Simulation summary

HSE12s gives Au2Sb (gold antimonide) (#194) a density of states within about 0.2 eV of the Fermi energy of 0.302 states/eV per atom.
LDA predicts that HgZn3S4 (mercury zinc sulfide) (#156) has a volume per atom of 20.1 Å3/atom.
r2SCAN predicts that ZrWMo2Si8 (zirconium tungsten molybdenum silicide) (#123) has a ρ(300 K) of 23.9 μΩ·cm.
HSE06 gives HfTiMo2N4 (hafnium titanium molybdenum nitride) (#10) a calculated bandgap of 0.00 eV.
PET-OMAD-S (machine-learned potential) gives BaMgAl intermetallic (#139) (uniaxial strain ∥ [110]: -2%) an E(ε) − E(0) of 1.698 meV atom⁻¹ and an applied uniaxial stress (σ > 0 for tension) of -0.880 GPa.
r2SCAN+rVV10 predicts that Ba3PbTa2O9 (barium lead tantalum oxide) (#164) (remark: doubtful: it includes the strain energy of another functional's geometry) has a formation energy per atom of -3.06 eV atom⁻¹.
PBEsol gives Mg2CdZnTe4 (magnesium cadmium zinc telluride) (#115) a bulk modulus of 41 GPa.
DD-r2SCANH predicts that beta-vanadium pentoxide (#11) has a calculated bandgap of 3.16 eV. Experimentally, V2O5 (Pmmn) has a band gap of 2.4 eV.
LDA gives Sn4S7O (P1) a calculated E_g (direct) of 1.424 eV.
PBEsol predicts that GaAlPSb (#115) has an electron effective mass m* of 0.09 m0.
HSE06 predicts that ScAuS2 (R-3m) has a formation energy per atom of -1.38 eV atom⁻¹.
HSE06 gives L12-ordered CrPt3 a lowest zone-center optical phonon frequency (negative if imaginary) of 124.4 cm^-1.
PBEsol predicts that Al6As5Sb (#25) (remark: doubtful) has a low-frequency dielectric constant of 12.0.
PBEsol predicts that MgPb7SSe7 (#156) (remark: doubtful: the cells may differ in a second way, such as a distortion that only some of them made, so their differences needn't come from the stated change; without LO-TO splitting) has a maximum zone-center phonon frequency (no LO-TO splitting) of 237 cm^-1.
HSE06 gives Ti4Nb3 intermetallic (#166) a formation energy per atom of 0.11 eV atom⁻¹.
HSEsol predicts that NiRuAl2 (I-4m2) has a lowest zone-center optical phonon frequency (negative if imaginary) of 117.1 cm^-1.
PBEsol predicts that WMn2Pt intermetallic (#123) (uniaxial strain ∥ [110]: -0.8%) has an average Poisson strain of 0.215 %.
LDA predicts that BaZn (Pm-3m) (remark: doubtful: it includes the strain energy of another functional's geometry) has a formation energy per atom of -0.08 eV atom⁻¹.
MACE-MPA-0 (machine-learned potential) predicts that BaSm2O3 (barium samarium oxide) (#164) has a modulus of rigidity (Hill average) of 52.37 GPa, a polycrystalline Young's modulus (Hill) of 134.5 GPa, a second-order elastic constant C11 of 181.1 GPa, a second-order elastic constant C12 of 73.06 GPa, a second-order elastic constant C13 of 70.96 GPa and a second-order elastic constant C33 of 148.8 GPa.
PET-OMat-S (machine-learned potential) predicts that 2H-zinc sulfide has a volume per atom of 20.2 Å3/atom. Experimentally, it has a volume of 19.81 Å³/atom (diffraction).
HSE06 predicts that KLaTe2 (potassium lanthanum telluride) (#160) has a calculated bandgap of 2.31 eV.
LDA predicts that SrRh2Sn2 intermetallic (#139) has a density of states within about 0.2 eV of the Fermi energy of 0.425 states/eV per atom.
PBEsol gives Cs2InSb (cesium indium antimonide) (#38) a volume per atom of 46.9 Å3/atom.
GW (G₀W₀@HSE06) predicts that cubic cesium cadmium chloride (#221) has a calculated E_g (direct) of 5.065 eV. When CsCdCl3 (P63/mmc) is measured, the optical gap is 4.75 eV (optical absorption).
PET-OMAD-S (machine-learned potential) predicts that LaRh2GeP (I4mm) has a formation energy per atom of -1.07 eV atom⁻¹.
PBEsol gives BaZnGa2Al intermetallic (#119) an in-plane ρλ product of 16.32 10⁻¹⁶ Ω m², a product of resistivity and electron mean free path along the c direction of 19.37 10⁻¹⁶ Ω m², a VRH Poisson's ratio of 0.211, a polycrystalline longitudinal sound velocity of 4.435 km/s, a transverse elastic wave velocity in the polycrystal of 2.684 km/s and a Debye temperature derived from elastic moduli of 318.0 K.
r2SCAN+rVV10 gives Li2MgZnN2 (lithium magnesium zinc nitride) (#160) (remark: doubtful: it includes the strain energy of another functional's geometry) a formation energy per atom of -0.65 eV atom⁻¹.
PBEsol predicts that B27 hafnium monoboride has a bulk modulus of 208 GPa.
optB88-vdW gives CsSrInBr6 (P312) (remark: doubtful: it relaxed to a cell whose proportions differ from the given one's by over 8%) a second-order elastic constant C13 of 9.21 GPa, a second-order elastic constant C33 of 7.94 GPa, a second-order elastic constant C44 of 6.35 GPa, a VRH Poisson's ratio of 0.356, a polycrystalline longitudinal sound velocity of 2.082 km/s and a transverse elastic wave velocity in the polycrystal of 0.984 km/s.
PET-OMat-S (machine-learned potential) predicts that Rb2WOCl5 (I4mm) (+1.5% uniaxial strain along [001]) has a lowest zone-center optical phonon frequency (negative if imaginary) of -32.43 cm^-1.
r2SCAN+D4 gives CuC2N2Se2 (#2) a magnetic moment of 0.14 μ_B/atom.
r2SCAN gives CuAl2-type iron digermanide ((110)-plane biaxial strain: +1.6%) a volume per atom of 14.8 Å3/atom.